DFT results

When a missing N atom (v_N) in tetragonal Al2ZnGeN4 [I-42m] is calculated with r2SCAN with HSE06 band edges, the (2+/3+) CTL above the VBM is 0.37 eV, the (2+/3+) CTL below the CBM is 3.86 eV, the (+/2+) CTL above the VBM is 0.55 eV, the (+/2+) CTL below the CBM is 3.68 eV, the (0/+) CTL above the VBM is 3.42 eV and the (0/+) CTL below the CBM is 0.81 eV.

When the (01-12) surface of rhombohedral barium tungsten oxide (Ba3W2O9) [R-3c] (O-terminated, with BaO beneath, from the bulk band edges) is calculated with HSE06 hybrid DFT, the electron affinity (EA) is 2.08 eV.

When the (310) surface of usovite (Al2MgCaBa2F14) (terminated by 3 F, with 2 F beneath, from the bulk band edges) is calculated with r2SCAN meta-GGA, the ionization potential is 9.24 eV.

We ran DD-RSH-CAM on a missing O atom (v_O) in rhombohedral magnesium mercury oxide (MgHgO2) [R-3m] (remark: further charges may be stable) and found that its (+/2+) CTL above the VBM is 0.33 eV, its (+/2+) CTL below the CBM is 3.97 eV, its (0/+) CTL above the VBM is 2.40 eV and its (0/+) CTL below the CBM is 1.90 eV.

We ran r2SCAN with HSE06 band edges on F on the O site (F_O) in schafarzikite-type MgSb2O4 (Wyckoff site 8h, x = 0.13, y = 0.4, z = 0) and found that its ZPL position for hole capture by a center of charge 0 is 2.93 eV, its Franck–Condon shift for hole capture at charge 0 is 0.54 eV, its average phonon energy ⟨ħω⟩ for hole trapping at a defect of charge 0 is 52 meV, its lower bound on the Huang–Rhys factor S for hole capture in charge state 0 is 10.4, its classical activation barrier to radiationless hole capture at a centre of charge 0 is 2.63 eV and its photoluminescence peak energy for radiative recombination of a valence-band hole with the defect in charge state 0 is 2.39 eV.

We ran HSE06 hybrid DFT on cubic SnBaO3 (110) [Pm-3m] (terminated by a half-occupied layer of O, with BaSnO beneath, from the bulk band edges) and found that its ionization potential is 7.54 eV. When SnBaO3 (Pm-3m) is measured, the ionisation energy is 7.01 eV.

We ran r2SCAN+rVV10 on the (001) surface of Bi3AsS6 [P21/m] (ending in S over Bi, from the bulk band edges) and found that its electron affinity (EA) is 4.80 eV.

When BaGe4O9 [P321] is calculated with r2SCAN meta-GGA, the minimum Ge–O interatomic distance is 1.74 Å and the minimum Ba–O interatomic distance is 2.73 Å.

We ran r2SCAN meta-GGA on orthorhombic intermetallic Ir2AuZn3 (010) [Cmmm] (AuZn-terminated, with Ir beneath) and found that its vacuum work function is 4.91 eV.

We ran r2SCAN with HSE06 band edges on Cr on the Ti site (Cr_Ti) in monoclinic lutetium titanium oxide (Lu2Ti4O11) [C2/c] (at (0.11, 0.02, 0.82), Wyckoff 8f, defect E_form minimized over allowed chemical potentials) (remark: further charges may be stable) and found that its formation energy (charge +2, Fermi level at VBM) is -3.44 eV, its formation energy (charge +1, Fermi level at VBM) is -1.88 eV, its formation energy (charge 0, Fermi level at VBM) is 0.28 eV, its formation energy (charge -1, Fermi level at VBM) is 3.10 eV and its formation energy (charge -4, Fermi level at VBM) is 17.94 eV.

When the (010) surface of orthorhombic potassium platinum telluride (K2PtTe2) [Immm] (Te-terminated, with K2Pt beneath) is calculated with r2SCAN+rVV10, the height of occupied surface states above the valence-band maximum (VBM) is 0.63 eV and the direction-averaged surface stress (tensile positive) is -0.2 N/m.

When a neutral Na vacancy in NaFeO2 [P41212] (Na-rich) is calculated with r2SCAN+U, the energy of formation is 4.18 eV.

We ran r2SCAN+rVV10 with HSE06 band edges on As on the Te site (As_Te) in monoclinic bismuth gallium telluride (BiGaTe) [Cm] (at (0.25, 0, 0.68) on Wyckoff site 2a, growth optimized to form this defect) and found that its formation energy (charge 0, Fermi level at VBM) is 1.13 eV and its formation energy (charge -1, Fermi level at VBM) is 1.24 eV.

We ran r2SCAN with HSE06 band edges on a missing Sn atom (v_Sn) in tetragonal SnCd2GeP4 [I-4] (defect formation energy minimized over growth conditions) (remark: further charges may be stable) and found that its defect formation energy at mid-gap is 1.88 eV.

When the (10-17) surface of rhombohedral hafnium aluminum carbide (Hf3Al4C6) [R-3m] (Al-terminated, with C and C beneath) is calculated with r2SCAN meta-GGA, the direction-averaged surface stress (tensile positive) is 1.3 N/m.

When vanadium on the Mg site in Al2MgO4 spinel [Fd-3m] is calculated with HSE06 hybrid DFT, the (2+/3+) CTL above the VBM is 1.32 eV, the (2+/3+) CTL below the CBM is 5.86 eV, the (+/2+) CTL above the VBM is 2.01 eV, the (+/2+) CTL below the CBM is 5.16 eV, the (0/+) CTL above the VBM is 5.03 eV and the (0/+) CTL below the CBM is 2.14 eV.

We ran r2SCAN meta-GGA on tetragonal barium hafnium oxide (Ba2HfO4) [I4/mmm] and found that its theoretical direct band gap with SOC is 3.98 eV.

When a vacancy of Sn next to interstitial H in α-SnO [P4/nmm] is calculated with HSE06 hybrid DFT (remark: shallow levels aren't counted), the stable charge state for all Fermi levels in the gap is -1 e.

When the (100) surface of tetragonal strontium hafnium oxide (Sr4Hf3O10) [I4/mmm] (Sr4Hf3O10-terminated, with Sr4Hf3O10 beneath, from the bulk band edges) is calculated with HSE06 hybrid DFT, the electron affinity (EA) is 0.03 eV.

When an In antisite on the Sc site (In_Sc) in rhombohedral yttrium scandium indium sulfide (Y2ScInS6) [R3] (defect formation energy minimized over growth conditions) is calculated with r2SCAN with HSE06 band edges (remark: further charges may be stable), the defect formation energy at mid-gap is 0.04 eV.

We ran r2SCAN+rVV10 with HSE06 band edges on F on the S site (F_S) in trigonal MoSeS [P-3m1] and found that its emission bandwidth at 300 K for electron capture by a center of charge +1 is 0.27 eV.

When As on the N site next to a missing Ga atom (As_N–v_Ga) in wurtzite GaN [P63mc] is calculated with r2SCAN meta-GGA (remark: As_N–v_Ga can rearrange into a lower defect), the (2-/-) CTL above the VBM is 1.98 eV and the (3-/2-) CTL above the VBM is 2.56 eV.

When the (001) surface of monoclinic magnesium chromium oxide (MgCrO4) [C2/m] (O-terminated, with Cr beneath, from the bulk band edges) is calculated with HSE06 hybrid DFT, the electron affinity (EA) is 5.24 eV.

When hexagonal Sr3BO3P [P63/mmc] is calculated with r2SCAN meta-GGA, the V/N is 19.1 Å³ per atom. Experimentally, Sr3BO3P (P63/mmc) has a volume of 19.02 Å³/atom (diffraction).

We ran RPA+ on HSE06's orbitals on P_i migration in gallium arsenide (GaAs) (zinc-blende, charge state +1) and found that its migration energy E_m for 3D transport is 0.68 eV.

When a neutral missing Co atom (v_Co) in Cr23C6-type Co23B6 (lattice site 4a (0 0 0), μ_Co at the Co-rich limit) is calculated with r2SCAN meta-GGA, the defect formation energy (no ionic relaxation) is 0.96 eV and the total moment difference (final − initial) is -1.1 μ_B.

We ran r2SCAN with HSE06 band edges on Sr on Zr's site in Sr2Zr7O16 [R-3] (site 18f at 0.0 0.37 0.89, in the growth that favours it most) (remark: further charges may be stable) and found that its defect formation energy at mid-gap is 0.85 eV.

We ran r2SCAN+rVV10 with HSE06 band edges on P on the S site (P_S) in r-BS (defect formation energy minimized over growth conditions) and found that its formation energy (charge +1, Fermi level at VBM) is 2.18 eV, its formation energy (charge 0, Fermi level at VBM) is 1.38 eV and its formation energy (charge -1, Fermi level at VBM) is 2.29 eV.

We ran DD-RSH-CAM on a H interstitial defect (H_i) in monoclinic Zn2As2O7 [C2/c] and found that its (-/+) CTL above the VBM is 5.32 eV and its (-/+) CTL below the CBM is 1.09 eV.

We ran HSE06 hybrid DFT on a missing P atom next to a H interstitial defect (v_P–H_i) in zinc-blende GaP (remark: v_P–H_i can rearrange into a lower defect) and found that its metastable (+/2+) CTL above the VBM is 1.06 eV, its metastable (+/2+) CTL below the CBM is 1.18 eV, its metastable (0/+) CTL above the VBM is 0.61 eV and its metastable (0/+) CTL below the CBM is 1.63 eV.

We ran r2SCAN meta-GGA on tetragonal intermetallic Mg2ZnIn (102) [P4/mmm] (Mg-terminated, with ZnIn beneath) and found that its E_surf is 0.57 J/m^2.

We ran HSE06 hybrid DFT on the (101) surface of chalcopyrite AgAlS2 [I-42d] (ending in S over Al, from the bulk band edges) and found that its electron affinity (EA) is 3.80 eV.